DFT results

Crystal & Space group & Case & observed & Theory & Remark & Volume [Å³ per atom] \\
\hline
RbCrSn3O8 & Cm & - & - & PBE+U & - & 13.9 \\
WMo3 & C2/m & chemically ordered, R-3m & - & PET-OMat-S (machine-learned potential) & - & 15.9 \\
tetragonal BaNi2As2 & - & at 6 gigapascals & - & PBE & - & 18.9 \\
PtNiCo2 & C2/m & - & - & EAM (force field) & - & 11.7 \\
Cu6PtGa & P4/mmm & - & - & PBE & - & 12.9 \\
Mg2SnGeO6 & R3 & - & - & rigid-ion Morse (force field) & - & 10.7 \\
WHfSTe3 & P3m1 & - & - & rVV10 & - & 26.2 \\
Th2N2BrCl & P2_1/m & (001) plane strained biaxially by -3% & - & r2SCAN & - & 19.7 \\
AuCd & P63/mmc & - & AuCd (Pm-3m): volume = 18.30 Å³/atom (diffraction) & PET-OMat-S (machine-learned potential) & - & 23.3 \\
layered hexagonal aluminum nitride & - & at 10 gigapascals & AlN (P63mc) at ambient pressure: volume = 10.43 Å³/atom (diffraction) & PBEsol+D3(BJ) & - & 9.2 \\
In2Au2O3S3 & C2 & - & - & PBE & - & 19.0 \\
Ba2PSbTe6 & Fm-3m & - & - & LDA & - & 33.2 \\
MnPd2 & Pnma & ε_[001] = +0.5%, uniaxial & - & CHGNet 0.3.0 (machine-learned potential) & doubtful: it relaxed to a cell whose proportions differ from the given one's by over 8% & 15.2 \\
Cu2InGaSe4 & I-4 & ε_[001] = +3%, uniaxial & - & vdW-DF & - & 26.5 \\
chalcopyrite cadmium germanium phosphide & I-42d & ε_[100] = -0.75%, uniaxial & unstrained CdGeP2 (I-42d): volume = 22.15 Å³/atom (diffraction) & PBEsol & - & 22.1 \\
Rb2NaMnF6 & I4/mmm & - & volume = 15.15 Å³/atom (diffraction) & PBE+U & - & 16.1 \\
hcp rhenium & - & ε_[1-100] = +1.6%, uniaxial & unstrained Re (P63/mmc): volume = 14.71 Å³/atom (diffraction) & EAM (force field) & - & 14.8 \\
Cu2TaNbO6 & R3 & - & - & MACE-MPA-0 (machine-learned potential) & doubtful & 11.5 \\
MgCdTe2 & P3m1 & at 2 gigapascals & - & SevenNet-l3i5 (machine-learned potential) & - & 33.7 \\
Pd4SiGe3 & Pm & - & - & PBE & - & 16.4 \\
Si11C & Pm & +1% biaxial strain in the (001) plane & - & GFN1-xTB (tight binding) & - & 20.3 \\
HfSSe & P2/m & (100) plane strained biaxially by -3% & - & rev-vdW-DF2 & - & 22.5 \\
InGaAl2N4 & I-4 & ε_[100] = +2.4%, uniaxial & - & PET-MAD-S 1.6 (machine-learned potential) & - & 11.9 \\
zinc phosphide & Ia-3 & - & Zn3P2 (P42/nmc): volume = 18.59 Å³/atom (diffraction) & PBE & - & 18.8 \\
PbSrRu2O6 & Fm-3m & at 6 gigapascals & - & MACE-MPA-0 (machine-learned potential) & - & 12.4 \\
MoCo2Al & Fm-3m & - & - & MACE-MPA-0 (machine-learned potential) & - & 12.5 \\
rock-salt strontium selenide & - & ε_[001] = -1.2%, uniaxial & unstrained SrSe (Fm-3m): volume = 30.23 Å³/atom (diffraction) & PBE+D3(BJ) & - & 29.6 \\
Ba2SrTi3O9 & Pm & +1.6% biaxial strain in the (001) plane & - & PBE & - & 13.2 \\
La2CoAlO6 & P4/mmm & - & - & PET-OMat-S (machine-learned potential) & - & 11.1 \\
Ag2CoAl & P3m1 & at 2.5 gigapascals & - & BLYP & - & 16.1 \\
GeSnS3Se & P3m1 & - & - & PBE+D3(BJ) & - & 21.7 \\
CdSn2O3 & C2/m & - & - & r2SCAN+D3(BJ)-ATM & - & 17.5 \\